Compound	Space group	Case	measured	Method	Volume per atom [A^3/atom]
In3AlNAs3	Cm, no. 8	-	-	DFT (r2SCAN)	23
ordered CdS0.75Se0.125Te0.125	R3m, no. 160	uniaxial [0001] strain of -1%	-	hybrid DFT (HSE06)	27
AgZn2InS4	I-42m, no. 121	-	-	WC	22
CsCuSi2	P4_2/mmc, no. 131	-	-	hybrid DFT (HSE06)	50
ordered YSc0.5In0.5N2	Cmmm, no. 65	(001) plane strained biaxially by +2.4%	-	DFT (r2SCAN)	14
Au3Cu	Pm-3m, no. 221	uniaxial [111] strain of -1.5%	unstrained Au3Cu (Pm-3m): volume = 15.58 Å³/atom (diffraction)	r2SCAN+D3(BJ)	16
Mn3CrRu4	Im-3m	-	-	PET-OMat-S (machine-learned potential)	13
gamma-magnesium orthogermanate	-	under 9 GPa pressure	Mg2GeO4 (Fd-3m) at ambient pressure: volume = 10.01 Å³/atom (diffraction)	DFT (PBEsol)	10
Co4Si	I4/m, no. 87	uniaxial [001] strain of -1%	-	hybrid DFT (HSE06)	11
Mg2Zn2SSe3	P3m1	-	-	rVV10	24
BeTe (beryllium telluride)	P-3m1, no. 164	-	-	HSE06+D3	23
ScZrPd4Ga2	P-6m2, no. 187	-	-	r2SCAN+SOC	17
Sc3In3GaN7	R3m, no. 160	-	-	DFT (r2SCAN)	12
Na2YBiTe4	P2/m, no. 10	(100) plane strained biaxially by -1%	-	PET-OMAD-S+D3(BJ) (machine-learned potential)	29
ordered Sn0.5GeSi1.5N4	R-3m, no. 166	-	-	DFT (r2SCAN)	10
Li2SrPbP2	P-3m1, no. 164	-	-	DFT (r2SCAN)	21
K2MoOF5	I4mm, no. 107	-	-	optB88-vdW	16
CaPtO3	Cmcm, no. 63	-	volume = 11.40 Å³/atom (diffraction)	PET-OMAD-S (machine-learned potential)	11
Fe2NiTe3	R-3c, no. 167	-	-	DFT (r2SCAN)	17
Cu2ZnSnSe4 (CZTSe)	I-42m, no. 121	(110) plane strained biaxially by +2%	unstrained Cu2ZnSnSe4 (I-42m): volume = 22.93 Å³/atom (diffraction)	DFT (r2SCAN)	24
ordered Ge0.75Si0.25	P-4m2, no. 115	-	-	DFT (PBEsol)	22
ZnGa3N4	P-43m, no. 215	-	-	BEEF-vdW	12
WMo2Co2	I4mm, no. 107	-	-	DFT (PBEsol)	13
In2SnTe	I-42d	-	-	DFT-LDA	34